First-principles data

Within r2SCAN meta-GGA, scandium carbodiimide (Sc2(CN2)3) (P6_3/mcm, hexagonal) is found to have a V/N of 14 Å³/atom.
Within r²SCAN+rVV10, Ru2ZnSn (Fm-3m, cubic) is found to have a V/N of 15 Å³/atom.
Within r2SCAN meta-GGA, CsSc4FePtTe2 (P4/mmm, tetragonal) is found to have a V/N of 27 Å³/atom.
LiSi2As3 (Cc) was studied in r²SCAN+rVV10, where its V/N equals 21 Å³/atom.
Within r²SCAN+rVV10, Bi3In2O2F11 (Pnma, orthorhombic) is found to have a V/N of 14 Å³/atom.
Within r2SCAN meta-GGA, CaZnWO5 (C2/c) is found to have a V/N of 16 Å³/atom.
Within r2SCAN meta-GGA, TaV4S8 (Cm, monoclinic) is found to have a V/N of 18 Å³/atom.
Within r²SCAN+rVV10, monoclinic thallium gallium selenide (C2/c, monoclinic) is found to have a V/N of 28 Å³/atom. In the lab, it shows a volume of 28.00 Å³/atom (diffraction).
Within r2SCAN meta-GGA, Cs3SiF7 (P4/mbm, tetragonal) is found to have a V/N of 19 Å³/atom. When it is measured, the volume is 19.35 Å³/atom (diffraction).
Ca2Ta3C5 (P2/m) was studied in r2SCAN meta-GGA, where its V/N equals 13 Å³/atom.
CuV3N2 (P-6m2, hexagonal) was studied in r2SCAN meta-GGA, where its V/N equals 10 Å³/atom.
Within HSEsol, Al4SiCN4 (R3m, rhombohedral) is found to have a V/N of 10 Å³/atom.